Calculated properties

## Ge4 Se3 Te1 in Pm, monoclinic, -1.6% uniaxial strain along [010]
r2SCAN+rVV10 results
average volume per atom: 24.8 Å³ per atom

## W3MoSe2Te6 in P3m1
r2SCAN+rVV10 results
average volume per atom: 24.4 Å³ per atom

## Bi1 Rb1 S2 in R3m, rhombohedral
GGA-PBEsol results
average volume per atom: 28.1 Å³ per atom

## antiperovskite Ca3SnO, -0.75% uniaxial strain along [111]
GGA-PBEsol results
average volume per atom: 21.6 Å³ per atom
experiment: unstrained Ca3SnO (Pm-3m): volume = 22.59 Å³/atom (diffraction)

## Au2 K1 P1 in I-42d, tetragonal, -0.75% biaxial strain in the (001) plane
HSE results
remark: doubtful
average volume per atom: 31.4 Å³ per atom

## B2 TiPd in Pm-3m, at 5 GPa
MACE-MPA-0 (machine-learned potential) results
average volume per atom: 15.6 Å³ per atom
experiment: TiPd (Pm-3m) at ambient pressure: volume = 16.08 Å³/atom (diffraction)

## Ca2Ru2Zn in Immm
HSE results
average volume per atom: 20.8 Å³ per atom

## Se2 Ta1 Zr1 in P6_3/mmc, hexagonal
HSE results
average volume per atom: 21.5 Å³ per atom

## Cs2 P1 Sb1 Zn2 in P-6m2, hexagonal, P-6m2 order with 50% unlike pairs
r²SCAN results
average volume per atom: 32.4 Å³ per atom

## Ba1 Li1 Lu1 Te3 in P2_1/m, monoclinic
HSE results
average volume per atom: 33.1 Å³ per atom

## Ag2O3 in Fdd2, -1% biaxial strain in the (100) plane
MACE-MPA-0 (machine-learned potential) results
average volume per atom: 13.3 Å³ per atom
experiment: unstrained Ag2O3 (Fdd2): volume = 12.36 Å³/atom (diffraction)

## S6 Sn5 in R-3m, rhombohedral
vdW-DF-cx results
average volume per atom: 23.7 Å³ per atom

## Mg1 N1 V3 in Pm-3m, cubic
TPSS results
remark: doubtful
average volume per atom: 12.7 Å³ per atom

## B1 C1 Si2 Zr6 in C2/m, monoclinic
GGA-PBEsol results
average volume per atom: 17.1 Å³ per atom

## Ge4 Ir5 Ni2 in P3m1, trigonal
MACE-MPA-0 (machine-learned potential) results
average volume per atom: 14.7 Å³ per atom

## Y2WO6 in C2/m
PET-OMat-S (machine-learned potential) results
average volume per atom: 13.5 Å³ per atom
experiment: Y2WO6 (P212121): volume = 13.01 Å³/atom (diffraction)

## Al1 Cu1 S1 Te1 in Pmm2, orthorhombic
MACE-MPA-0 (machine-learned potential) results
average volume per atom: 23.2 Å³ per atom

## Al1 Cl4 F4 K2 Sc1 in I4/mmm, tetragonal
r²SCAN results
average volume per atom: 20.2 Å³ per atom

## Pb3SnSe4 in C2/m
r²SCAN results
average volume per atom: 29.0 Å³ per atom

## LiSc4Co2 in R-3m
HSE results
remark: doubtful: it relaxed to a cell whose proportions differ from the given one's by over 8%
average volume per atom: 17.8 Å³ per atom

## As2 Mg6 Mn1 in P-62m, hexagonal, -0.75% uniaxial strain along [0001]
GGA-PBEsol results
average volume per atom: 19.6 Å³ per atom

## Cd2 Ga2 Sn3 in P-1, triclinic
r²SCAN results
average volume per atom: 24.3 Å³ per atom

## Ca4Hf3O10 in I4/mmm
GGA-PBEsol results
average volume per atom: 13.6 Å³ per atom

## carbon dioxide in Pnma, orthorhombic, at 1 GPa
rVV10 results
average volume per atom: 13.0 Å³ per atom
experiment: CO2 (Pa-3) at ambient pressure: volume = 14.82 Å³/atom (150 K, diffraction)

## Fe5Pt4Co in P4/mmm
GGA-PBEsol results
average volume per atom: 12.9 Å³ per atom

## C1 Ge3 Si2 in Cm, monoclinic, -1% biaxial strain in the (001) plane
GGA-PBEsol results
average volume per atom: 17.3 Å³ per atom

## Cr2FeGaN in P4/mmm, +2.4% biaxial strain in the (001) plane
LDA results
average volume per atom: 10.6 Å³ per atom

## aluminum selenide in Pna2_1, orthorhombic, at 1.5 GPa
r²SCAN results
average volume per atom: 21.2 Å³ per atom
experiment: Al2Se3 (Cc) at ambient pressure: volume = 24.63 Å³/atom (diffraction)

## Al1 Pt2 Ti1 in P4/mmm, tetragonal, -3% biaxial strain in the (001) plane
PET-MAD-S 1.6 (machine-learned potential) results
average volume per atom: 14.3 Å³ per atom

## Ba2 In1 Li6 in P-3m1, trigonal, -3% uniaxial strain along [0001]
HSE results
average volume per atom: 29.2 Å³ per atom

## In3 K1 Rb2 Sb2 in R-3m, rhombohedral
MACE-MPA-0 (machine-learned potential) results
average volume per atom: 37.6 Å³ per atom

## Ni2GeSi in P21/m, -1% biaxial strain in the (001) plane
GGA-PBEsol results
average volume per atom: 12.4 Å³ per atom